First-principles data

We ran r2SCAN+rVV10 on Ga4ScAl3O12 [P1] and found that its volume is 10.3 Å³ per atom. We ran DFT (LDA) on tetragonal ZnMg2S3 [I-4m2] and found that its volume is 21.1 Å³ per atom. We ran DFT-PBE on cubic In4As3P [P-43m] and found that its volume is 29.1 Å³ per atom. We ran PET-OMAD-S (machine-learned potential) on orthorhombic ZnMg3Se4 [Cmmm] and found that its volume is 19.8 Å³ per atom. When In3P2As [Imm2] is calculated with PET-MAD-S 1.6+D3(BJ) (machine-learned potential), the volume is 26.2 Å³ per atom. When SnSi3C4 [P-43m] is calculated with DFT-PBE, the volume is 11.8 Å³ per atom. When orthorhombic TaTi [Cmmm] is calculated with PET-OMat-S (machine-learned potential), the volume is 17.7 Å³ per atom. When tetragonal Co2CaP2 [I4/mmm] is calculated with DFT-PBEsol, the volume is 13.6 Å³ per atom. In the lab, PtSi (Pnma) shows a volume of 14.79 Å³/atom (diffraction). We ran DFT-PBE on orthorhombic PtSi [Pnma] and found that its volume is 15.4 Å³ per atom. We ran PET-MAD-S 1.6 (machine-learned potential) on AgCuAl3 [P3m1] and found that its volume is 16.2 Å³ per atom. When cubic Al4SbAs3 [P-43m] is calculated with PBE+D3(BJ), the volume is 24.6 Å³ per atom. We ran DFT-PBEsol on monoclinic Cu5Ni [C2/m] and found that its volume is 11.1 Å³ per atom. Experimentally, PbS (Fm-3m) has a volume of 25.98 Å³/atom (200 K, diffraction). When galena (lead sulfide) [Fm-3m] is calculated with DFT-PBE, the volume is 27.2 Å³ per atom. As measured, Nb (Im-3m) has a volume of 18.56 Å³/atom (diffraction). We ran DFT-r2SCAN on cubic niobium [Im-3m] and found that its volume is 18.3 Å³ per atom. When LaSO (Cmce) is measured, the volume is 19.43 Å³/atom (diffraction). When LaSO [Cmce] is calculated with MACE-MPA-0+D3(BJ) (machine-learned potential), the volume is 19.1 Å³ per atom. Experimentally, Li (Fm-3m) has a volume of 21.35 Å³/atom (diffraction). When cubic lithium [Fm-3m] is calculated with MEAM (force field), the volume is 21.3 Å³ per atom. In experiments on HfSiO4 (I41/amd), the volume is 10.73 Å³/atom (diffraction). We ran DFT-PBE on HfSiO4 [I41/amd] and found that its volume is 11.0 Å³ per atom. We ran PBE+D3(BJ) on monoclinic Sb8Te4SeS7 [Pm] and found that its volume is 26.5 Å³ per atom. In experiments on SiO2 (P3221), the volume is 12.56 Å³/atom (diffraction). When α-quartz SiO2 [P3221] is calculated with BKS (force field), the volume is 12.7 Å³ per atom. When Ga4AlAsP3Sb [Cm] is calculated with GFN1-xTB (tight binding), the volume is 23.4 Å³ per atom. We ran r2SCAN+D3(BJ) on tetragonal MoTiN [I4_1md] and found that its volume is 11.8 Å³ per atom. We ran WC on tetragonal GeSc2Te4 [I-4m2] and found that its volume is 28.4 Å³ per atom. We ran DFT-PBE on trigonal AlGaSb2 [P3m1] and found that its volume is 30.1 Å³ per atom. We ran DFT-PBE on monoclinic Ga5N2PSbAs [Cm] and found that its volume is 18.6 Å³ per atom.